{"formula": "TaNbWMo", "sg": "F-43m", "case": "+2.25% uniaxial strain along [001]", "xc": "SevenNet-l3i5 (machine-learned potential)", "energy difference ΔE with respect to the unstrained lattice [meV per atom]": 3.606, "uniaxial tensile stress (negative in compression) [GPa]": 2.966}
{"formula": "Si5Ge4Sn", "sg": "Imm2", "case": "+1.2% uniaxial strain along [001]", "xc": "PET-OMat-S (machine-learned potential)", "mean atomic volume [Å3/atom]": 23.2}
{"formula": "ThCr2Si2-type BaPd2As2", "sg": "I4/mmm", "case": "at 4.5 GPa", "xc": "PET-OMAD-S (machine-learned potential)", "mean atomic volume [Å3/atom]": 19.6}
{"formula": "CrH6Na3", "sg": "C2/m", "case": "-1.5% biaxial strain in the (001) plane", "xc": "HSE06 hybrid DFT", "first-shell Na bond distance (max.) [Å]": 2.428, "ε_⊥ (normal to the (001) plane) [%]": 1.058}
{"formula": "Ir8Fe", "sg": "I4/mmm", "xc": "DFT (PBEsol)", "remark": "without LO-TO splitting", "highest optical phonon frequency at Γ [cm⁻¹]": 216}
{"formula": "Mn4Pt5", "sg": "I4/mmm", "xc": "SOGGA11", "remark": "doubtful: it includes the strain energy of another functional's geometry", "heat of formation [eV/atom]": -0.31}
{"formula": "F3GaV", "sg": "Pm-3m", "case": "+2% biaxial strain in the (001) plane", "xc": "PBEsol+DMFT", "calculated electronic band gap [eV]": 2.59}
{"formula": "ordered CuBr0.5I0.5", "case": "2D slab", "xc": "HSEsol", "calculated minimum direct energy gap [eV]": 2.896}
{"formula": "C10H14N4O3", "sg": "P-1", "experimental value": "volume = 9.83 Å³/atom (298 K, diffraction)", "xc": "HSE06+D3(BJ)", "mean atomic volume [Å3/atom]": 9.4}
{"formula": "Ir5Pt", "sg": "Cmmm", "xc": "r2SCAN meta-GGA", "mean atomic volume [Å3/atom]": 14.5}
{"formula": "MgO3Zn2", "sg": "I-4m2", "case": "+1% biaxial strain in the (110) plane", "xc": "rigid-ion Morse (force field)", "energy difference ΔE with respect to the unstrained lattice [meV per atom]": 0.500, "direction-averaged in-plane stress σ_ip (positive for tension) [GPa]": 0.664}
{"formula": "Mn13Fe3", "sg": "Amm2", "case": "-1.2% biaxial strain in the (100) plane", "xc": "MEAM (force field)", "energy difference ΔE with respect to the unstrained lattice [meV per atom]": 1.389, "direction-averaged in-plane stress σ_ip (positive for tension) [GPa]": -1.539}